Computed values

Crystal	Space group	Functional	Result	lab value
Ti3Pt3Sn2Ge	P3m1	r²SCAN	net magnetic moment 0.00 μB/atom	-
LiCo3O4	Cmmm, No. 65	r²SCAN+U	volume 9.3 Å³/atom	-
lithium tetrahydridoborate	Fdd2, No. 43	HSE06	net magnetic moment 0.00 μB/atom	-
A15 Mo3Ga	Pm-3n	r²SCAN	formation energy -0.19 eV/atom	formation enthalpy -66.4 kJ/mol (powder, high-temperature direct synthesis calorimetry)
Li2TeO4	Cmmm	r²SCAN+rVV10	formation energy -1.66 eV/atom	-
dicopper sulfide	C2/c, No. 15	HSE06	calculated least direct gap 1.55 eV	Cu2S (γ (chalcocite), P21/c): smallest direct gap 1.7 eV (film, 300 K, transmission and reflection)
IrTeCl	Pmn2_1, No. 31	r²SCAN+D4	formation energy -0.31 eV/atom	-
EuRhGe	I41md	r²SCAN	density 8.27 g/cm³; cohesive energy 4.60 eV/atom; states at Fermi level 1.14 per eV per atom	-
RbGdS4	P4/nbm, No. 125	r²SCAN	calculated least direct gap 1.99 eV	-
elpasolite cesium sodium indium chloride	-	G0W0 with the Bethe-Salpeter equation (from r²SCAN)	calculated optical gap by G0W0 and the Bethe-Salpeter equation 5.09 eV; energy of the lowest direct exciton by G0W0 and the Bethe-Salpeter equation 5.09 eV; calculated binding energy of the exciton that the optical gap counts 1.08 eV	optical gap 4.9 eV (powder, UV-vis absorption)
ordered Mg0.25Zn0.75S	P3m1, No. 156	r²SCANh	calculated band gap 3.28 eV	Mg0.25Zn0.75S (alloy, P63mc): band gap 3.95 eV (film, 300 K, optical transmission)
BaLaMn2O6	R32, No. 155	r²SCAN	net magnetic moment 0.70 μB/atom	BaLaMn2O6 (A-site ordered perovskite, tetragonal, P4/mmm): saturation moment per atom 0.6 μB (in 5 T field, magnetization)